{"formula": "GeBiSbTe4", "sg": "P2", "case": "-1.2% biaxial strain in the (001) plane", "xc": "GGA-PBE", "volume [Å³/atom]": 33}
{"formula": "Cu", "sg": "Fm-3m", "xc": "r²SCAN", "volume [Å³/atom]": 11, "measured": "volume = 11.58 Å³/atom (diffraction)"}
{"formula": "Mg2Zn3O5", "sg": "Cm", "case": "-1.2% biaxial strain in the (001) plane", "xc": "GGA-PBE", "calculated smallest direct gap [eV]": 1.732, "measured": "Zn0.6Mg0.4O (alloy, wurtzite, P63mc): optical gap = 4.35 eV (film, 298 K, approximate, excitonic absorption edge, barrier layers, optical transmittance)"}
{"formula": "Hg6SSe2Te3", "sg": "P3m1", "xc": "B3LYP", "remark": "doubtful: the k-mesh, or the interpolation on it, may be too coarse", "calculated band gap [eV]": 0.4}
{"formula": "La2ScFeO6", "sg": "R-3", "case": "at 20 GPa", "xc": "GGA-PBE", "largest spin moment on one atom [μB]": 0.876}
{"formula": "Ba2SrTi3O9", "sg": "Pm", "case": "+2.4% biaxial strain in the (001) plane, other dimensions held", "xc": "rigid-ion Morse (force field)", "remark": "doubtful", "energy relative to the unstrained cell [meV/atom]": 15.20, "mean in-plane stress, positive in tension [GPa]": 7.559}
{"formula": "In5AlN6", "sg": "P3m1", "case": "+1.5% biaxial strain in the (0001) plane", "xc": "GGA-PBE", "volume [Å³/atom]": 15}
{"formula": "Ga2Al3Sb4As", "sg": "R3m", "xc": "PET-OMAD-S (machine-learned potential)", "remark": "without LO-TO splitting", "highest zone-center phonon [cm-1]": 344}
{"formula": "CuF2", "case": "two-dimensional (2D) nanosheet, +1.2% biaxial strain in its plane", "xc": "HSEsol", "magnetic moment [μB/atom]": 0.3}
{"formula": "fcc Sn", "xc": "PET-OMat-S (machine-learned potential)", "volume [Å³/atom]": 28, "measured": "Sn (I41/amd): volume = 27.06 Å³/atom (298 K, diffraction)"}
{"formula": "TiReS3Se", "sg": "P3m1", "xc": "PBE+D3(BJ)", "remark": "doubtful", "density of states within about 0.4 eV of the Fermi level [states/eV per atom]": 0.541, "spin polarisation near the Fermi level [%]": 14.90}
{"formula": "Bi2Se2Te", "case": "sheet", "xc": "HSE06@PBE", "calculated band gap [eV]": 1.6}